Computed values

We ran DFT (PBEsol) on P on the Se site (site 2 of 3) in SrSn4Se5 (C2/m) (1 in 15) and found that its computed gap between the highest occupied and lowest unoccupied levels is 0.000 eV. We ran r2SCAN meta-GGA on Fe substituting for Ti (site 2 of 2) in D024 TiPt3 (P63/mmc) (1 in 8) and found that its average DOS within approximately ±0.4 eV of the Fermi level is 0.509 states/eV per atom, its spin polarization near EF is -15.24 %, its net magnetic moment of the simulation cell (spin only) is 5.117 μB and its largest on-site spin moment is 3.659 μB. When β-Ga2O3 is calculated with SevenNet-0 (machine-learned potential), the ΔEf is -1.89 eV per atom. Measurements on it find a formation enthalpy of -1089.1 kJ/mol, or -2.2576 eV/atom (β, monoclinic). When Ta6CN5 (Amm2) is calculated with r2SCAN meta-GGA, the ΔEf is -1.23 eV per atom. We ran r2SCAN meta-GGA on Mg8SiGe3 (Pm-3m) and found that its harmonic mean of the directional hole effective masses is 0.214 m_0, its polycrystalline shear modulus in the Voigt-Reuss-Hill approximation is 50.53 GPa, its VRH-averaged elastic modulus E is 117.2 GPa, its ΔE_mix vs. Fm-3m Mg2Ge and Fm-3m Mg2Si is -0.045 meV per atom, its Hill-averaged Poisson ratio is 0.160 and its vL (polycrystal) is 6.605 km/s. We ran HSE06 hybrid DFT on Cd on the vanadium site in coulsonite (FeV2O4) (1 in 8) and found that its net magnetic moment of the simulation cell (spin only) is 3 μB. When Co on the Pt site in FePtSb6 (C2/m) (1 in 4) is calculated with r2SCAN meta-GGA, the cell parameter a is 13.03 angstrom, the cell parameter along the b axis is 9.207 angstrom, the c-axis length is 9.211 angstrom, the avg. dopant–NN distance (6 neighbors) is 2.551 angstrom and the change in average atomic volume is -0.929 %. We ran r2SCAN meta-GGA on a (110)-oriented surface of PtAg2Cu3 (Pmmm) (6.6 Å film) and found that its surface energy γ is 1.20 J m-2. When a (110)-oriented surface of Y3Au2Zn3 (Cmcm) (8.1 Å film) is calculated with r2SCAN meta-GGA, the surface energy γ is 1.33 J m-2. When a (001)-oriented surface of CsAu2F7 (C2/c) (9.4 Å film) is calculated with HSE06 hybrid DFT, the conduction band minimum below the vacuum level is 5.07 eV. We ran r2SCAN+SOC on Ag on the Pd site in La2Pd2In (P4/mbm) (1 in 12) and found that its energy of substitution is 1.11 eV. When Te substituting for As (site 5 of 6) in Ga4PAs3 (Pm) (1 in 12) is calculated with HSE06 hybrid DFT (remark: doubtful: it includes the strain energy of another functional's geometry), the energy of substitution is 1.47 eV. We ran HSE06 hybrid DFT on MnAlB (C2/m) and found that its computed largest spacing between adjacent energy levels near the Fermi level is 0.658 eV and its computed gap between the highest occupied and lowest unoccupied levels is 0.658 eV. We ran r2SCAN meta-GGA on the (100) surface of Cs2UO4 (I4/mmm) (10.9 Å film) and found that its conduction band minimum below the vacuum level is 2.24 eV. We ran r2SCAN meta-GGA on Pd2AlS3 (Cm) and found that its D_calc is 4.852 g/cm3, its mean NN distance is 2.259 angstrom, its cell parameter a is 6.450 angstrom, its cell parameter along the b axis is 11.33 angstrom, its c-axis length is 6.637 angstrom and its interaxial angle β in the conventional cell is 108.5 °. When Cr on the vanadium site in V2CS (P63/mmc) (1 in 16) is calculated with DFT (PBEsol), the average DOS within approximately ±0.4 eV of the Fermi level is 0.737 states/eV per atom, the spin polarization near EF is 3.52 % and the largest on-site spin moment is 0.784 μB. When a (100)-oriented surface of W2Pt4Ni3 (C2/m) (8.1 Å film) is calculated with HSE06 hybrid DFT, the computed bandgap is 0.00 eV. We ran DFT (PBEsol) on Au on the Zn site in Rh2NiZn4 (I4/mmm) (1 in 16) and found that its energy of substitution is 1.03 eV. We ran PBEsol+DMFT on a (100)-oriented surface of Fe3Ni2 (Pmna) (8.0 Å film) and found that its computed bandgap is 0.00 eV. We ran r2SCAN+SOC on Cd on the Ta site in Ta3Sn (Pm-3n) (1 in 24) and found that its average DOS within approximately ±0.4 eV of the Fermi level is 0.755 states/eV per atom. When W on the Zr site in Sr2ZrAlO6 (Fm-3m) (1 in 4) is calculated with HSE06 hybrid DFT, the average DOS within approximately ±0.4 eV of the Fermi level is 0.217 states/eV per atom. When a (010)-oriented surface of SrSiO3 (Pna21) (5.6 Å film) is calculated with r2SCAN meta-GGA, the surface energy γ is 0.63 J m-2. We ran DFT (PBEsol) on LaOCl (P4/nmm) and found that its average volume per atom is 18.9 Å³ per atom. In the lab, LaOCl (P4/nmm) shows a volume of 19.46 Å³/atom (diffraction). When Ti2SnS4Te2 (Cm) is calculated with optB88-vdW, the average volume per atom is 24.7 Å³ per atom. We ran rMS-RPBEl on K4H3F (I4/mmm) (remark: doubtful: it includes the strain energy of another functional's geometry) and found that its ΔEf is -0.77 eV per atom. We ran r2SCAN+rVV10 on a (010)-oriented surface of Rb2NaMnO4 (P21/m) (11.9 Å film) and found that its largest on-site spin moment is 1.533 μB. When a neutral B interstitial in Hf3Ti2Pt3 (P63/mcm) (32-atom cell, from the pure elements) is calculated with PET-OMat-S (machine-learned potential), the energy of formation is -0.75 eV. We ran DFT (PBEsol) on Hf2Ga2Al (Fdd2) and found that its lowest optical-branch frequency at the BZ center (negative for an imaginary mode) is 71.47 cm^-1. We ran HSE06 hybrid DFT on Ag substituting for Mg (next to 6 Mg and 8 Sc) in Mg5Sc6Al (Cmmm) (1 in 15) and found that its average DOS within approximately ±0.4 eV of the Fermi level is 0.677 states/eV per atom. We ran HISS on a neutral vacant Ba site in Ba2Pt6GaGe (R-3m) (30-atom cell) and found that its average DOS within approximately ±0.4 eV of the Fermi level is 0.267 states/eV per atom. We ran HISS on a (010)-oriented surface of InAuAs2 (C2/m) (3.7 Å film) and found that its valence band maximum below the vacuum level is 4.91 eV. When a (001)-oriented surface of Y2Sc5N7 (C2/m) (14.3 Å film) is calculated with DFT (PBEsol), the computed lowest direct band-gap energy E_dir is 0.431 eV.